SrNbO3 [P4/mbm] | DFT (PBE) | cell volume per atom 13.3 A^3/atom; vs experimental value: SrNbO3 (Pnma): volume 13.07 Å³/atom (diffraction)
Y₄GaSb [R3̄m] | DFT (PBEsol) | cell volume per atom 28.6 A^3/atom
Ga₂SbAs [P3m1], (0001) in-plane biaxial strain of +1% | DFT (PBE) | cell volume per atom 27.3 A^3/atom
LiAgO [F4̄3m] | DFT (PBEsol) | cell volume per atom 12.5 A^3/atom
SiSn [P6̄m2] | DFT (PBEsol) | cell volume per atom 26.8 A^3/atom
FeCoB₂ [Pmc2₁], uniaxial [001] strain of +2.4% | MACE-MPA-0 (machine-learned potential) | cell volume per atom 7.8 A^3/atom
LaPrCF [R3m] | DFT (PBEsol) | cell volume per atom 17.7 A^3/atom
MnFe2 [P-3m1], -1.5% biaxial strain in the (0001) plane | MEAM (force field) | cell volume per atom 11.7 A^3/atom
Ca₄SnPbO₈ [P2/m], (100) in-plane biaxial strain of -3% | PET-OMAD-S (machine-learned potential) | cell volume per atom 12.7 A^3/atom
zinc-blende GaBi [F-43m] | PBE+D3(BJ) | cell volume per atom 32.6 A^3/atom
L12 Ni3Pt [Pm-3m] | MEAM (force field) | cell volume per atom 12.0 A^3/atom
ZrWSi2 [Pmmm], at 3 GPa | r2SCAN meta-GGA | cell volume per atom 15.7 A^3/atom
TiW₃C₂N₂ [P3m1], uniaxial [11̄00] strain of +1.6% | DFT (PBEsol) | cell volume per atom 10.2 A^3/atom
Al₂AsBi [R3m] | DFT-LDA | cell volume per atom 26.6 A^3/atom
spinel Y₂CdS₄, at a pressure of 1.5 GPa | r2SCAN meta-GGA | cell volume per atom 24.9 A^3/atom
NiAgSe₂S₂ [P2/m] | DFT (PBE) | cell volume per atom 19.4 A^3/atom